DFT results

When a (001)-oriented surface of Ge3 Sc1 (No. 63) (t_film = 9.5 Å) is calculated with PBEsol, the work function is 4.26 eV.
We ran r²SCAN on a (010)-oriented surface of Au5 Hf1 (No. 65) (t_film = 6.0 Å) and found that its work function is 4.93 eV.
When a (100)-oriented surface of B2 La2 N3 Ni2 Y1 (No. 139) (t_film = 7.3 Å) is calculated with r²SCAN, the work function is 2.72 eV.
When a (110)-oriented surface of Co2 Sc1 Ti1 (No. 123) (t_film = 8.4 Å) is calculated with LDA, the work function is 4.27 eV.
When a (111)-oriented surface of Sr (strontium) (No. 229) (t_film = 10.8 Å) is calculated with PBEsol, the work function is 2.42 eV. Experimentally, Sr (Fm-3m) has a work function of 2.59 eV (experimental value quoted from Michaelson's 1977 compilation).
We ran PBEsol on a (110)-oriented surface of In3 Pt1 Sc4 (No. 123) (t_film = 11.4 Å) and found that its work function is 3.80 eV.
We ran v2-sregTM on a (001)-oriented surface of O1 Ti2 Zn1 (No. 63) (t_film = 6.2 Å) and found that its work function is 3.69 eV.
When a (110)-oriented surface of Pd5 Te1 (No. 12) (t_film = 9.2 Å) is calculated with optB86b-vdW, the work function is 5.07 eV.
We ran r²SCAN on a film, in (110) orientation, of Fe2 Rh1 Zr3 (~9 Å slab cut parallel to {110} of the cubic parent structure, with Co occupying the outermost Fe sites) (remark: doubtful) and found that its work function is 3.96 eV.
When a (110)-oriented surface of Mg5 Pt1 Rh4 (No. 123) (t_film = 8.7 Å) is calculated with HSE06, the work function is 4.28 eV.
When the (11-20) surface of Ba2PtAl (R3m) (8.9 Å film) is calculated with r²SCAN, the work function is 2.52 eV.
We ran HSE06 on a (100)-oriented surface of S1 Sb4 Sc5 (No. 139) (t_film = 4.0 Å) and found that its work function is 3.77 eV.